Computed values

Within DFT-LDA, BN in P-6m2 is found to have an average volume per atom of 8.5 Å³/atom. As measured, BN (F-43m) has a volume of 5.91 Å³/atom (diffraction).

Within GFN1-xTB (tight binding), ordered In₀.₆Al₀.₄P in I4̄m2, no. 119 (+1% biaxial strain in the (001) plane) is found to have an energy relative to the unstrained structure of 1.167 meV atom⁻¹ and a half-trace of the in-plane stress tensor (compression negative) of 0.767 GPa.

AuAgSn₈ in C222, no. 21 (-1.5% biaxial strain in the (001) plane) was studied in DFT (PBEsol), where its half-trace of the in-plane stress tensor (compression negative) equals -1.504 GPa.

Within DFT (PBE), ordered Cs₀.₅Rb₀.₅MgCl₃ in P6̄m2, no. 187 (-2% biaxial strain in the (0001) plane) is found to have an average volume per atom of 28.0 Å³/atom.

LaYTi₂O₆ in P3̄m1, no. 164 was studied in MACE-MPA-0 (machine-learned potential), where its G_VRH equals 45.78 GPa, its modulus of elasticity (Hill average) equals 124.4 GPa, its C11 equals 180.3 GPa, its C12 equals 116.1 GPa, its C13 equals 127.6 GPa and its C33 equals 236.0 GPa.

WTaSe₃Te in P3m1, no. 156 (-1.2% biaxial strain in the (0001) plane) was studied in DFT (PBE), where its D(E) averaged from about 0.2 eV below to about 0.2 eV above E_F equals 0.478 states/eV per atom.

Within PBE+U, Cu₆MnO₄ in P4₂/nmc, no. 137 is found to have a magnetic moment per atom of 0.46 Bohr magnetons per atom.

L12 CuPt3 in Pm-3m (+3.6% shear strain between [110] and [001]) was studied in DFT (PBE), where its mean NN distance equals 2.719 Å, its shortest bond length from Pt to its first coordination sphere equals 2.719 Å and its largest Pt–ligand distance in the first coordination shell equals 2.789 Å.

Within r2SCAN meta-GGA, half-Heusler HfPdSn in F4̄3m, no. 216 is found to have a lowest optical phonon frequency at Γ (imaginary shown as negative) of 151.1 1/cm.

B₂NP in P6̄m2, no. 187 (at 6 GPa) was studied in r²SCAN+rVV10, where its cell parameter a equals 2.886 Å, its unit-cell parameter c equals 6.398 Å, its calculated density equals 2.396 g/cm³, its mean NN distance equals 1.667 Å, its shortest bond length from N to its first coordination sphere equals 1.667 Å and its largest N–ligand distance in the first coordination shell equals 1.667 Å.

Within r2SCAN meta-GGA, ZnPtO3 in Cmcm (at 2 GPa) (remark: doubtful) is found to have a reciprocal of the direction-averaged inverse hole effective mass of 1.430 mₑ.

Within DFT-LDA, ZrMoSi4 in P2 (-0.8% uniaxial strain along [001]) is found to have a D(E) averaged from about 0.4 eV below to about 0.4 eV above E_F of 0.301 states/eV per atom, an energy relative to the unstrained structure of 0.840 meV atom⁻¹ and a uniaxial stress σ (positive in tension) of -2.273 GPa.